{"compound": "CdCl2-type CdBr2", "space_group": "R-3m", "system": "-1.2% biaxial strain in the (0001) plane", "method": "PET-OMat-S+D3(BJ) (machine-learned potential)", "average lattice thermal conductivity at room temperature [W/(m·K)]": 1.947, "basal-plane (⊥ c) lattice thermal conductivity at room temperature [W/(m·K)]": 2.554, "κ_L,c(300 K) [W/(m·K)]": 0.734, "lattice thermal conductivity (κ_xx + κ_yy + κ_zz)/3 at room temperature with one isotope per element [W/(m·K)]": 1.954}
{"compound": "zinc-blende ZnS", "method": "PW91", "hole effective mass m_h* harmonically averaged over directions [mₑ]": 0.369, "experiment": "hole mass = 0.59 m_e (zincblende, 300 K)"}
{"compound": "Ag1 Pt1 Ru1 Ta1", "space_group": "F-43m", "method": "PET-OMAD-S (machine-learned potential)", "wavenumber of the lowest-lying optical phonon at the Brillouin zone centre (negative if imaginary) [cm-1]": 125.0}
{"compound": "B1 ScN", "system": "+1.6% [110] uniaxial strain", "method": "PBEsol", "density of states within about 0.2 eV of the Fermi energy [states/eV per atom]": 0.029, "strain energy E_s [meV/atom]": 3.469, "σ_uniaxial (tensile > 0) [GPa]": 6.142}
{"compound": "Ti4CN3", "space_group": "Pm-3m", "method": "PET-OMAD-S (machine-learned potential)", "ΔE_f [eV atom⁻¹]": -1.7}
{"compound": "C1 P1 V1 W1", "space_group": "R3m", "method": "PET-MAD-S 1.6 (machine-learned potential)", "bulk modulus K [GPa]": 244}
{"compound": "rock-salt TiC", "method": "PET-OMAD-S (machine-learned potential)", "shear modulus (VRH average) [GPa]": 157.2, "E_VRH [GPa]": 396.6, "C11 [GPa]": 543.1, "C12 [GPa]": 143.8, "C44 [GPa]": 133.9, "Poisson's ratio (Hill)": 0.261, "experiment": "shear modulus = 182 GPa (cubic, polycrystal, 293 K, isotropic average from single-crystal data), Young's modulus = 451 GPa (fcc), C11 = 513 GPa (halite, single crystal), C12 = 113 GPa (cubic, single crystal, 298 K), C44 = 175 GPa (NaCl structure), Poisson's ratio = 0.19 (ceramic, 298 K, hot-pressed, pulse echo overlap)"}
{"compound": "zinc-blende CdTe", "space_group": "F-43m", "system": "+1% biaxial strain in the (001) plane, other dimensions held", "method": "PBE", "hole effective mass m_h* harmonically averaged over directions [mₑ]": 0.133, "strain energy E_s [meV/atom]": 1.440, "average of the two in-plane principal stresses (tension taken as positive) [GPa]": 0.741, "experiment": "unstrained CdTe (F-43m): hole mass = 0.72 mₑ (of the heavy hole)"}
{"compound": "Ge1 Nb1 Si1 Ti1", "space_group": "Cmm2", "method": "r2SCAN", "ΔE_f [eV atom⁻¹]": -0.4}
{"compound": "Br2 Cs1 F1", "space_group": "P4/mmm", "system": "+2% biaxial strain parallel to (001)", "method": "r2SCAN", "strain energy E_s [meV/atom]": 2.142, "average of the two in-plane principal stresses (tension taken as positive) [GPa]": 0.595}
{"compound": "zinc-blende ZnSe", "space_group": "F-43m", "method": "HSE06", "computed lowest direct bandgap [eV]": 2.430, "experiment": "band gap = 2.67 eV (cubic, 300 K)"}
{"compound": "Ca2Si", "space_group": "Fm-3m", "method": "PBEsol", "bulk modulus K [GPa]": 39}